{"compound": "211 MAX phase V₂AlC", "system": "Mn atom occupying a vanadium lattice site (Mn_V), 1-in-16 replacement", "method": "r²SCAN", "lattice constant a [Å]": 2.882, "lattice constant c [Å]": 13.05, "mean distance from the doped site to its 3 nearest neighbours [Å]": 1.969, "change in volume per atom [%]": -0.650}
{"compound": "LiBC₂O₄F₂", "space_group": "Cmcm", "method": "HSE", "lattice constant a [Å]": 6.401, "lattice constant b [Å]": 11.72, "lattice constant c [Å]": 6.441}
{"compound": "AuCuSn₃", "space_group": "P-1", "method": "GGA-PBEsol", "lattice constant a [Å]": 3.983, "lattice constant b [Å]": 7.163, "lattice constant c [Å]": 7.691, "density [g/cm³]": 9.706, "mean distance to the nearest neighbour [Å]": 2.738, "shortest distance between two atoms [Å]": 2.568}
{"compound": "Rb3WO3F3", "space_group": "R3", "system": "As substituting for O, 1 in 9", "method": "GGA-PBEsol", "lattice constant a [Å]": 6.547, "lattice constant c [Å]": 16.37, "mean distance from the doped site to its nearest neighbour [Å]": 2.466, "change in volume per atom [%]": 6.210}
{"compound": "argutite (GeO₂)", "system": "Pb atom occupying a Ge lattice site (Pb_Ge), doped with 6.25% lead", "method": "HSE", "lattice constant a [Å]": 4.447, "lattice constant c [Å]": 2.894, "mean distance from the doped site to its 6 nearest neighbours [Å]": 2.077, "change in volume per atom [%]": 2.862}
{"compound": "AlB2-type NbB₂", "space_group": "P6/mmm", "system": "P atom occupying a B lattice site (P_B), 1-in-16 replacement", "method": "r²SCAN", "lattice constant a [Å]": 3.130, "lattice constant c [Å]": 3.377, "mean distance from the doped site to its 3 nearest neighbours [Å]": 1.926, "change in volume per atom [%]": 3.469}
{"compound": "Zn₂GeSi₂O₈", "space_group": "C2/m", "system": "Sb atom occupying a Si lattice site (Sb_Si), doped with 16.7% antimony", "method": "r²SCAN", "lattice constant a [Å]": 12.25, "lattice constant b [Å]": 2.861, "lattice constant c [Å]": 9.449, "mean distance from the doped site to its 6 nearest neighbours [Å]": 2.115, "change in volume per atom [%]": 3.125}
{"compound": "Fe₃Pt₄PdNi₄", "space_group": "Pm", "method": "r²SCAN", "lattice constant a [Å]": 5.253, "lattice constant b [Å]": 3.800, "lattice constant c [Å]": 8.204}
{"compound": "TaV₂SnS₈", "space_group": "P2/m", "system": "Al atom occupying a vanadium lattice site (Al_V) (site 2 of 2), 1-in-4 replacement", "method": "r2SCAN+D3(BJ)", "lattice constant a [Å]": 6.082, "lattice constant b [Å]": 3.461, "lattice constant c [Å]": 11.47, "mean distance from the doped site to its 6 nearest neighbours [Å]": 2.427, "change in volume per atom [%]": 1.229}
{"compound": "Cd₃HgSe₂Te₂", "space_group": "Pm", "system": "Cl atom occupying a Se lattice site (Cl_Se) (next to 3 Cd and 1 Hg), 1-in-8 replacement", "method": "r²SCAN", "lattice constant a [Å]": 7.739, "lattice constant b [Å]": 4.552, "lattice constant c [Å]": 7.908, "mean distance from the doped site to its 4 nearest neighbours [Å]": 3.096, "change in volume per atom [%]": 2.104}
{"compound": "Co₃B₂O₆", "space_group": "Pnnm", "system": "Al atom occupying a Co lattice site (Al_Co) (site 1 of 2), 1-in-12 replacement", "method": "HSE", "remark": "not the ground state", "lattice constant a [Å]": 4.486, "lattice constant b [Å]": 5.465, "lattice constant c [Å]": 8.479, "mean distance from the doped site to its 6 nearest neighbours [Å]": 1.924, "change in volume per atom [%]": -0.616}
{"compound": "TlTe", "space_group": "C2/c", "system": "Zn substituting for Tl, 1 in 16", "method": "GGA-PBEsol", "lattice constant a [Å]": 14.36, "lattice constant b [Å]": 12.75, "lattice constant c [Å]": 6.095, "mean distance from the doped site to its 10 nearest neighbours [Å]": 3.361, "change in volume per atom [%]": 0.235}
{"compound": "Cd₂GeAs₄", "space_group": "Pnma", "system": "Ta atom occupying a Cd lattice site (Ta_Cd), 1-in-8 replacement", "method": "r²SCAN", "lattice constant a [Å]": 6.975, "lattice constant b [Å]": 7.453, "lattice constant c [Å]": 12.91, "mean distance from the doped site to its 4 nearest neighbours [Å]": 2.588, "change in volume per atom [%]": -3.653}
{"compound": "Ta₂Co₆B", "space_group": "Fm-3m", "method": "r²SCAN", "lattice constant a [Å]": 7.350}
{"compound": "WSi₄C₅", "space_group": "P3m1", "method": "r²SCAN", "lattice constant a [Å]": 3.090, "lattice constant c [Å]": 13.13}
{"compound": "TiW₂Mn", "space_group": "P4/nmm", "method": "r²SCAN", "lattice constant a [Å]": 4.344, "lattice constant c [Å]": 6.181, "density [g/cm³]": 13.40, "mean distance to the nearest neighbour [Å]": 2.632, "shortest distance between two atoms [Å]": 2.599}
{"compound": "Zr₄SnSe₅Te₅", "space_group": "P3m1", "system": "S atom occupying a Se lattice site (S_Se) (site 5 of 5), 1-in-20 replacement", "method": "r2SCAN+D3(BJ)", "lattice constant a [Å]": 3.893, "lattice constant c [Å]": 32.44, "mean distance from the doped site to its 3 nearest neighbours [Å]": 2.559, "change in volume per atom [%]": -0.163}
{"compound": "TlO3Cl", "space_group": "R3m", "method": "r²SCAN", "lattice constant a [Å]": 6.037, "lattice constant c [Å]": 8.030, "measured": "a = 6.092, c = 8.093 Å (R3m)"}
{"compound": "B2 CoAl", "space_group": "Pm-3m", "system": "Zr substituting for Al, 1 in 16", "method": "r²SCAN", "lattice constant a [Å]": 2.849, "mean distance from the doped site to its 8 nearest neighbours [Å]": 2.521, "change in volume per atom [%]": 2.796}
{"compound": "IrSn₂", "space_group": "Fm-3m", "system": "In atom occupying an Ir lattice site (In_Ir), 1-in-8 replacement", "method": "r²SCAN", "lattice constant a [Å]": 6.446, "mean distance from the doped site to its 8 nearest neighbours [Å]": 2.973, "change in volume per atom [%]": 4.017}
{"compound": "TaNbW6", "space_group": "P4/mmm", "method": "r²SCAN", "lattice constant a [Å]": 4.518, "lattice constant c [Å]": 6.389}
{"compound": "CuPbAsS₃", "space_group": "Pmn2₁", "method": "r²SCAN", "lattice constant a [Å]": 7.613, "lattice constant b [Å]": 8.148, "lattice constant c [Å]": 8.953, "measured": "a = 7.636, b = 8.081, c = 8.747 Å (diffraction, on the paper's own axes)"}
{"compound": "α-Sr₂VO₄", "system": "Na atom occupying a Sr lattice site (Na_Sr), 1-in-10 replacement", "method": "r²SCAN", "lattice constant a [Å]": 3.803, "lattice constant c [Å]": 12.53, "mean distance from the doped site to its 9 nearest neighbours [Å]": 2.673, "change in volume per atom [%]": -0.871}
{"compound": "In₂MnZr₂S₆", "space_group": "C2/m", "method": "HSE", "remark": "not the ground state", "lattice constant a [Å]": 6.415, "lattice constant b [Å]": 11.16, "lattice constant c [Å]": 7.786, "density [g/cm³]": 4.077, "mean distance to the nearest neighbour [Å]": 2.666, "β of the conventional cell [°]": 105.5}
{"compound": "Nb₂MoSe₆", "space_group": "P-1", "method": "r2SCAN+D3(BJ)", "lattice constant a [Å]": 3.439, "lattice constant b [Å]": 7.484, "lattice constant c [Å]": 8.345}
{"compound": "Sn2SiGe2", "space_group": "Cm", "system": "P substituting for Ge (next to 1 Ge, 1 Si and 2 Sn), 25% P", "method": "r²SCAN", "lattice constant a [Å]": 21.53, "lattice constant b [Å]": 4.406, "lattice constant c [Å]": 5.773, "mean distance from the doped site to its 4 nearest neighbours [Å]": 2.474, "change in volume per atom [%]": -1.246}
{"compound": "YSiO", "space_group": "R-3m", "method": "r²SCAN", "lattice constant a [Å]": 3.783, "lattice constant c [Å]": 25.01}
{"compound": "BaCaZn", "space_group": "P4/nmm", "method": "r²SCAN", "lattice constant a [Å]": 3.901, "lattice constant c [Å]": 14.26}
{"compound": "Ta₃Ti₂C₅", "space_group": "R-3m", "system": "Nb atom occupying a Ti lattice site (Nb_Ti), doped with 25% niobium", "method": "r²SCAN", "lattice constant a [Å]": 3.134, "lattice constant c [Å]": 38.28, "mean distance from the doped site to its 6 nearest neighbours [Å]": 2.233, "change in volume per atom [%]": 0.976}
{"compound": "Hf₂MoPt", "space_group": "Fm-3m", "system": "Zn atom occupying a Pt lattice site (Zn_Pt), 1-in-8 replacement", "method": "r²SCAN", "lattice constant a [Å]": 6.570, "mean distance from the doped site to its 8 nearest neighbours [Å]": 2.836, "change in volume per atom [%]": 0.064}
{"compound": "TaNb3O10", "space_group": "P1", "method": "HSE", "lattice constant a [Å]": 3.822, "lattice constant b [Å]": 6.710, "lattice constant c [Å]": 7.894}
{"compound": "Mg₃In₂Sn₃", "space_group": "P-1", "system": "Al atom occupying an In lattice site (Al_In), 1-in-8 replacement", "method": "GGA-PBEsol", "lattice constant a [Å]": 4.239, "lattice constant b [Å]": 4.537, "lattice constant c [Å]": 10.25, "mean distance from the doped site to its 12 nearest neighbours [Å]": 3.188, "change in volume per atom [%]": -1.177}